Calculated properties

When SnPb3Ge4 (space group No. 38) is calculated with GGA-PBE, the volume is 32.6 Å³/atom.
We ran MACE-MPA-0 (machine-learned potential) on ordered Zr0.5Ti0.5N (space group No. 123) and found that its volume is 11.1 Å³/atom.
When Pt3CoSi4 (space group No. 11) is calculated with r²SCAN, the volume is 14.1 Å³/atom.
We ran PBEsol+U on Sr2HfZrO6 (space group No. 124) and found that its volume is 13.6 Å³/atom.
Experimentally, MoN (P63mc) has a volume of 10.01 Å³/atom (diffraction). We ran DFT-LDA on MoN (molybdenum mononitride) (space group No. 139) and found that its volume is 11.2 Å³/atom.
We ran PET-MAD-S 1.6 (machine-learned potential) on Hg2ZnS3 (space group No. 44) and found that its volume is 23.7 Å³/atom.
We ran MACE-MPA-0 (machine-learned potential) on MnVO4 (space group No. 65) and found that its volume is 10.8 Å³/atom.
Measurements on Na2AgSb (Cmcm) find a volume of 26.50 Å³/atom (diffraction). We ran DFT-LDA on Na2AgSb (space group No. 63) and found that its volume is 24.0 Å³/atom.
We ran GGA-PBEsol on ordered Sn0.25Si0.75 (space group No. 156) and found that its volume is 23.3 Å³/atom.
When ordered Sn0.25Ge0.5Si0.25 (space group No. 8) is calculated with GGA-PBE, the volume is 25.8 Å³/atom.
When Al2GeSiO7 (space group Cm) is calculated with r²SCAN, the volume is 10.4 Å³/atom.
When AuZn (Pm-3m) is measured, the volume is 16.23 Å³/atom (diffraction). When B2 AuZn is calculated with MACE-MPA-0 (machine-learned potential), the volume is 16.2 Å³/atom.
We ran GGA-PBE on Cs3Ba (space group No. 225) and found that its volume is 75.1 Å³/atom.
We ran PBEsol+D3 on BaSnF4 (barium tetrafluorostannate) (space group No. 129) and found that its volume is 16.6 Å³/atom.
When ordered CdTe0.5Se0.5 (space group No. 115) is calculated with r²SCAN, the volume is 31.9 Å³/atom.
We ran GGA-PBE on PbSi3Ge4 (space group No. 215) and found that its volume is 24.4 Å³/atom.
Experiment gives NiSi (Pnma) a volume of 12.15 Å³/atom (diffraction). When MnP-type NiSi (space group Pnma) is calculated with PET-OMat-S (machine-learned potential), the volume is 12.1 Å³/atom.
When MnAs (manganese arsenide) (space group No. 62) is calculated with GGA-PBEsol, the volume is 13.6 Å³/atom.
In experiments on SiC (F-43m), the volume is 10.35 Å³/atom (diffraction). We ran DFT-LDA on zinc-blende silicon carbide and found that its volume is 10.2 Å³/atom.
Measurements on SrTiO3 (Pm-3m) find a volume of 11.85 Å³/atom (diffraction). We ran SevenNet-0+D3(BJ) (machine-learned potential) on SrTiO3 (space group R3m) and found that its volume is 12.0 Å³/atom.
We ran EAM (force field) on Fe2PtPd (space group No. 47) and found that its volume is 13.0 Å³/atom.
We ran MACE-MPA-0 (machine-learned potential) on NaLiZrMoO6 (space group No. 146) and found that its volume is 12.1 Å³/atom.
Experiment gives BaMoO4 (I41/a) a volume of 16.67 Å³/atom (298 K, diffraction). When scheelite-type barium molybdate (space group No. 88) is calculated with PET-OMat-S (machine-learned potential), the volume is 17.4 Å³/atom.
In experiments on Rb2KCrF6 (Fm-3m), the volume is 17.14 Å³/atom (diffraction). We ran PBEsol+U on cubic Rb2KCrF6 and found that its volume is 17.2 Å³/atom.
We ran r²SCAN on HfTiZr2O8 (space group No. 21) and found that its volume is 13.5 Å³/atom.
When PdPb4 (space group No. 68) is calculated with SevenNet-0 (machine-learned potential), the volume is 28.9 Å³/atom.
We ran GGA-PBE on ordered Si0.5Sn0.125Ge0.375 (space group No. 11) and found that its volume is 23.5 Å³/atom.
When Hf3SiO8 (space group No. 65) is calculated with BLYP, the volume is 11.9 Å³/atom.
When TiW4 (space group No. 166) is calculated with GGA-PBE, the volume is 16.0 Å³/atom.
When Mg6GaAl3O12 (space group No. 8) is calculated with MACE-MPA-0 (machine-learned potential), the volume is 11.1 Å³/atom.
Experimentally, Co2B (I4/mcm) has a volume of 8.85 Å³/atom (diffraction). We ran PET-OMat-S (machine-learned potential) on Co2B (space group I4/mcm) and found that its volume is 8.7 Å³/atom.
When In4GaBAl2Sb8 (space group No. 8) is calculated with MACE-MPA-0 (machine-learned potential), the volume is 31.4 Å³/atom.